Calculated properties

CLYC (Cs$_{2}$LiYCl$_{6}$); r²SCAN, on the structure from r²SCAN+rVV10; ion-clamped dielectric constant from the r2SCAN meta-GGA: 2.87
NaBaFeH7 (C2221); G0W0 from r²SCAN; lowest direct E$_{g}$^QP (G0W0 from r2SCAN): 3.37 eV; energy of the minimum direct gap above E$_{g}$ in r²SCAN-based G₀W₀: 0.00 eV
TiO2 (Pmmn); DFT-HSE06; calculated lowest direct bandgap: 4.69 eV [experiment: TiO2 (anatase, I41/amd): smallest direct gap 3.5 eV]
Mg$_{5}$HgIn$_{3}$Al (P4mm, #99); DFT-r2SCAN; width of the energy window where the principal components of Re ε differ in sign: 0.00 eV; C* value in CIELAB colour space: 1; L* colour parameter: 93; a* (redness/greenness): 1; CIELAB yellow-blue coordinate b*: -1; solar absorption efficiency of a flat surface: 16 %
S$_{3}$BrCl (Pc, #7); r²SCAN+rVV10; formation energy per atom: -0.05 eV per atom
ScC$_{2}$N$_{3}$Te (Pmma, #51); r²SCAN, of the electrons alone, at long wavelengths; double refraction: 0.461; refractive index: 2.207
Sr$_{2}$BeN$_{2}$ (I4/mmm, #139); r²SCAN+rVV10; cell volume per atom: 17.1 Å³/atom
C54 NbSi$_{2}$ (Fddd, #70); r²SCAN+rVV10; cell volume per atom: 14.6 Å³/atom [experiment: NbSi2 (P6222): volume 14.60 Å³/atom (diffraction)]
SCl$_{4}$ (Cmmm, #65); r²SCAN+rVV10; crystallographic density D$_{x}$: 2.55 g/cm³; E$_{compound}$ − E$_{competing}$ phases: 221 meV per atom; cohesive energy per atom: 1.79 eV per atom
Pt$_{5}$AgP (P4/mmm, #123); r²SCAN+rVV10; formation energy per atom: -0.21 eV per atom
Na$_{2}$MgF$_{4}$ (I4/mmm, #139); DFT-r2SCAN; crystallographic density D$_{x}$: 2.78 g/cm³; E$_{compound}$ − E$_{competing}$ phases: 58 meV per atom
WSeS (P$\bar{3}$m1, #164); DFT-HSE06; calculated band gap: 1.39 eV [experiment: WSeS (P3m1): optical gap 1.89 eV (film, 1 layer, 4 K, reflectance contrast and photoluminescence)]
Li$_{5}$(O$_{2}$)F$_{3}$ (P$\bar{6}$m2, #187); DFT-r2SCAN; cell volume per atom: 8.2 Å³/atom
CuMg$_{2}$I$_{5}$ (Cmcm, #63); DFT-HSE06; calculated band gap: 3.57 eV
12R-PbI2 (R-3m); Pollmann-Büttner model on r²SCAN+rVV10, with the ions' screening; phonon-screened direct-exciton binding energy E$_{b}$: 0.0586 eV; exciton radius for the direct transition with phonon screening: 12.1 angstrom
LiLu(CN$_{2}$)$_{2}$ (C2/m, #12); DFT-r2SCAN; crystallographic density D$_{x}$: 4.41 g/cm³; E$_{compound}$ − E$_{competing}$ phases: 5 meV per atom
Li2SiS3 (Cmc21); r²SCAN+rVV10; highest piezoelectric coupling k² for thickness-longitudinal vibration: 1.8 %; d$_{33}$,max: 7.0 pC/N; maximum longitudinal piezoelectric stress coefficient: 0.30 C m⁻²; largest transverse piezoelectric stress coefficient e$_{31}$,f of a film clamped in plane: 0.33 C m⁻²; largest g$_{33}$ over all crystal orientations: 100.4 mV m/N; maximum piezoelectric energy-harvesting FOM (e$_{31}$,f)²/(ε_0ε_r): 1.6 GPa
NbN (Fm-3m); DFT-r2SCAN; width of the energy window where the principal components of Re ε differ in sign: 0.00 eV; C* value in CIELAB colour space: 2; L* colour parameter: 96; a* (redness/greenness): -1; CIELAB yellow-blue coordinate b*: 2; smallest principal plasma frequency ħω_p: 10.01 eV
InBO$_{2}$ (P2$_{1}$, #4); DFT-PBE; cell volume per atom: 18.8 Å³/atom
Th$_{2}$SbN$_{2}$ (I4/mmm, #139); r²SCAN+rVV10; crystallographic density D$_{x}$: 9.07 g/cm³; cohesive energy per atom: 6.79 eV per atom; DOS(E$_{F}$): 0.18 per eV per atom [experiment: density 9.17 g/cm³ (U2N2Sb type, X-ray density)]
SrIrN (P4$_{2}$/mmc, #131); DFT-r2SCAN; calculated band gap: 0.00 eV
KSrP (P4/nmm); r²SCAN+rVV10; cell volume per atom: 35.3 Å³/atom
Li2SmCuAs2 (P63mc); DFT-r2SCAN; formation energy per atom: -0.98 eV per atom
zircon-type YAsO$_{4}$; DFT-r2SCAN; calculated band gap: 4.77 eV